DFT results

We ran revTPSS on K3Ta2AsS11 (space group No. 9) and found that its formation energy is -0.87 eV per atom. We ran LDA on CuH (space group P63mc) and found that its formation energy is 0.02 eV per atom. Experimentally, it has a formation enthalpy of 5.1 kcal/mol (298 K). We ran SCAN on delta′-LiAl3 (space group Pm-3m) and found that its bulk modulus B0 is 71 GPa. We ran r²SCAN+rVV10 on beta-lead fluoride and found that its formation energy is -2.58 eV per atom. Experiment gives it a formation enthalpy of -161.6 kcal/mol (β, 298 K). We ran MS2 on spinel CuRh2S4 (space group Fd-3m) and found that its formation energy is -0.50 eV per atom. We ran r²SCAN+D3 on Nd3Te4 (space group No. 220) (remark: 4f moments left out) and found that its net spin moment is 0.00 Bohr magnetons per atom. We ran LDA on hcp Dy (space group P63/mmc) and found that its volume per atom is 28.4 Å^3/atom. Experimentally, Dy (P63/mmc) has a volume of 31.52 Å³/atom (diffraction). We ran PBE0 on GdCd4O(BO3)3 (space group Cm) (on the r2SCAN structure) and found that its computed band gap is 4.44 eV. We ran r²SCAN+D3 on MoPt2-type VPt2 (space group Immm) and found that its volume per atom is 14.3 Å^3/atom. As measured, VPt2 (Immm) has a volume of 14.39 Å³/atom (diffraction). We ran BLYP on chalcopyrite manganese germanium diarsenide and found that its computed direct gap Eg^dir is 0.48 eV. When FeSi-type OsSi (space group P213) is calculated with r²SCAN+D4, the computed band gap is 0.61 eV. In the lab, it shows a band gap of 0.34 eV (cubic). We ran rVV10 on Mn5Si3O12 (space group Ia-3d) and found that its computed band gap is 0.73 eV. When C15 ZrV2 (space group Fd-3m) is calculated with BEEF-vdW, the formation energy is 0.05 eV per atom. We ran revTPSS on Ir3Ge7-type molybdenum antimonide and found that its μ_spin(Mo) is 0.00 μ_B. We ran r²SCAN+D3 on chalcostibite copper antimony disulfide and found that its computed direct gap Eg^dir is 1.08 eV. Measurements on it find a smallest direct gap of 1.41 eV (orthorhombic chalcostibite, powder, UV-VIS-NIR diffuse reflectance). When t-sodium thioantimonate is calculated with r²SCAN+D4, the volume per atom is 22.9 Å^3/atom. In the lab, it shows a volume of 23.39 Å³/atom (diffraction). When La2ZrS5 (space group Pnma) is calculated with r2SCAN, the volume per atom is 22.2 Å^3/atom. When it is measured, the volume is 21.71 Å³/atom (100 K, diffraction). We ran RPBE on nickel orthotellurate (Ni3TeO6) (space group No. 146) and found that its longitudinal sound velocity is 6.18 km s⁻¹, its transverse sound velocity is 3.28 km s⁻¹ and its Debye temp. is 490 K. We ran PBE0 on L21 Ni2MnIn and found that its formation energy is -0.33 eV per atom. As measured, it has a formation enthalpy of -97.99 kJ/mol (298 K, direct reaction calorimetry). When CsBa2SnS4Cl (space group P21/c) is calculated with r2SCAN, the formation energy is -1.82 eV per atom. When B2 LuIr (space group Pm-3m) is calculated with PET-OMat (a learned potential that was trained on PBE), at its own relaxed structure and not DFT's, the volume per atom is 18.9 Å^3/atom. Experiment gives LuIr (Pm-3m) a volume of 18.50 Å³/atom (diffraction). When zabuyelite (Li2CO3) (space group C2/c) is calculated with HSE06, the high-frequency dielectric constant is 2.27. When SmPd2Al3 (space group P6/mmm) is calculated with LAK, the volume per atom is 18.4 Å^3/atom. In experiments on it, the volume is 17.76 Å³/atom (diffraction). When alpha-potassium nitrate is calculated with r²SCAN+rVV10, the energy of cohesion is 3.96 eV per atom. In experiments on it, the cohesive energy is 1804.1 kJ/mol (298 K).